InSbSTe2 in R3m by PET-OMat-S+D3(BJ) (machine-learned potential) (remark: without LO-TO splitting) → top zone-centre optical mode 214 cm⁻¹
Sn2GeSe6 in P-31m by PBE+D3(BJ) → elastic stiffness c33 32.08 GPa, elastic stiffness c44 9.35 GPa
HfSnS2Se2 in Pm, sheet, 2 layers by PBE+D3(BJ) (remark: doubtful) → E_vac − EF 5.83 eV
1T-TaS2 in P-3m1, sheet, 3 layers by r2SCAN+rVV10 → E_vac − EF 5.18 eV [experiment: TaS2 (P-3m1): work function 5.2 eV]
3R-molybdenum disulfide by PBE+D3(BJ) → V/N 17.2 Å3/atom [experiment: volume 17.61 Å³/atom (diffraction)]
Ga3As2Sb in P3m1, (11-20) facet, thickness t = 8.3 Å by PBEsol → mean nearest-neighbor separation 2.484 Å, film thickness (nucleus to nucleus) 7.190 Å, min. internuclear distance 2.441 Å
RuV2WO10 in Pmn21 by PBE → V/N 15.9 Å3/atom
ZrGe2 in P21/m by PBEsol → lattice parameter a 3.801 Å, lattice constant b 3.762 Å, unit-cell edge length c 7.693 Å, mass density 7.367 g/cc, mean nearest-neighbor separation 2.672 Å, average distance from Ge to its 6 nearest neighbors 2.720 Å